Simulation summary

- B2 cesium chloride: B3LYP calculated bandgap 6.47 eV; vs measured: band gap 8.3 eV
- delafossite palladium cobaltate: DFT-r2SCAN mean atomic volume 10.2 Å³ per atom
- monoclinic Ba<sub>2</sub>V<sub>2</sub>Te<sub>2</sub>O<sub>11</sub> (P2<sub>1</sub>/m), on the r2SCAN structure: HISS calculated minimum direct band gap 5.18 eV
- monoclinic KInS<sub>2</sub> (C2/c): DFT-PBEsol lattice parameter along the a axis 10.986 Å, b-axis length 10.985 Å, lattice parameter c 14.968 Å, β angle 100.62 degrees
- AlB2-type zirconium diboride (P6/mmm): BLYP lattice parameter along the a axis 3.186 Å, lattice parameter c 3.611 Å; vs measured: a = 3.168, c = 3.531 Å (powder, 300 K, X-ray diffraction)
- D019 Mn<sub>3</sub>Ge: PBE+D3 formation enthalpy -0.17 eV per atom
- α-Bi<sub>2</sub>O<sub>2</sub>(SeO<sub>3</sub>): r2SCAN, corrected for spin-orbit coupling formation enthalpy -1.08 eV per atom; vs measured: formation enthalpy -959.49 kJ/mol (298.15 K, determinations scatter widely, none recommended, calorimetry)
- rock-salt vanadium monoxide (Fm-3m): revTPSS mean atomic volume 9.4 Å³ per atom; vs measured: volume 8.57 Å³/atom (diffraction)
- alpha-vanadium pentoxide (Pmmn): r2SCANh calculated bandgap 3.16 eV; vs measured: band gap 2.1 eV
- double perovskite barium magnesium tungstate: PBE+D3 static dielectric constant κ 22.1; vs measured: static permittivity 19 (complex perovskite, at microwave frequency)
- cadmium silicon phosphide chalcopyrite: DFT-r2SCAN (remark: the highest polar mode's) frequency of the q = 0 transverse optical mode 478 cm-1
- rock-salt NaCl (Fm-3m): DFT-HSE06 elastic stiffness constant C<sub>33</sub> 50.7 GPa, elastic stiffness constant C<sub>44</sub> 13.1 GPa, elastic stiffness constant C<sub>66</sub> 13.1 GPa; vs measured: C44 12.8 GPa (B1 rocksalt, 300 K, earlier experiment), C66 12.8 GPa (single crystal)
- cubic lanthanum hexaboride (Pm-3m): r2SCAN+D4 mean atomic volume 10.1 Å³ per atom; vs measured: volume 10.26 Å³/atom (diffraction)
- CdCl2-type ferrous chloride: rev-vdW-DF2 mean atomic volume 20.5 Å³ per atom; vs measured: volume 21.91 Å³/atom (diffraction)
- spinel CdFe2O4 (Fd-3m): r2SCAN+U formation enthalpy -1.58 eV per atom; vs measured: formation enthalpy -1069.8 kJ/mol
- rutile titanium dioxide: r2SCAN0 mean atomic volume 10.2 Å³ per atom; vs measured: volume 10.41 Å³/atom (diffraction)
- skutterudite CeFe4P12: AM05 K<sub>0</sub> 184 GPa; vs measured: bulk modulus 162 GPa (filled skutterudite, high-pressure X-ray diffraction)
- rhombohedral YFe<sub>3</sub> (R-3m): rVV10 lattice parameter along the a axis 5.089 Å, lattice parameter c 24.299 Å; vs measured: a = 5.133, c = 24.6 Å (PuNi3 type)
- δ-aluminum oxyhydroxide (Pmn2<sub>1</sub>): r2SCAN+rVV10 calculated minimum direct band gap 6.90 eV
- CsCl-type TiFe: DFT-r2SCAN K<sub>0</sub> 207 GPa
- orthorhombic diniobium carbide (Pnma): DFT-PBEsol formation enthalpy -0.56 eV per atom; vs measured: Nb2C (phase not stated): formation enthalpy -0.6436 eV/atom (298 K)
- D024 TiNi<sub>3</sub>: PET-OMATPES (a learned potential that was trained on r2SCAN), at its own relaxed structure and not DFT's formation enthalpy -0.46 eV per atom; vs measured: formation enthalpy -175 kJ/mol, or -0.454 eV/atom (solution calorimetry in liquid Al)
- tetragonal cadmium telluromolybdate (P-42<sub>1</sub>m): B3LYP mean atomic volume 15.2 Å³ per atom; vs measured: volume 14.05 Å³/atom (diffraction)
- α-chromia: r2SCAN+rVV10 cohesive energy 5.70 eV per atom; vs measured: cohesive energy 5.56 eV per atom
- YAB (YAl3(BO3)4) (R32): vdW-DF2 lattice parameter along the a axis 9.428 Å, lattice parameter c 7.408 Å; vs measured: a = 9.286, c = 7.231 Å (huntite-type trigonal, single crystal, 296 K, hexagonal setting, single-crystal X-ray diffraction)
- zinc-blende indium phosphide: DFT-PBE formation enthalpy -0.24 eV per atom; vs measured: formation enthalpy -88.7 kJ/mol (298 K)
- α-copper(I) azide: r2SCAN+rVV10 mean atomic volume 11.4 Å³ per atom
- Os2Si3 (Pbcn): B3LYP lattice parameter along the a axis 11.306 Å, b-axis length 9.014 Å, lattice parameter c 5.651 Å; vs measured: a = 11.094, b = 8.927, c = 5.551 Å (diffraction, on the paper's own axes)
- C14 Laves phase TaFe<sub>2</sub>: MS2 lattice parameter along the a axis 4.758 Å, lattice parameter c 7.810 Å; vs measured: a = 4.81, c = 7.85 Å (hexagonal)
- rhombohedral lithium molybdate (R-3): DFT-PBEsol lattice parameter along the a axis 14.331 Å, lattice parameter c 9.551 Å; vs measured: a = 14.33, c = 9.584 Å
- C15 NbCo<sub>2</sub>: revTPSS lattice parameter along the a axis 6.655 Å; vs measured: a = 6.758 Å (C15 Cu2Mg type)
- monoclinic Ca<sub>2</sub>AlNbO<sub>6</sub> (P2<sub>1</sub>/c), on the r2SCAN+rVV10 structure: DFT-r2SCAN (remark: of the electrons alone, at long wavelengths) index of refraction 2.06, birefringence 0.0163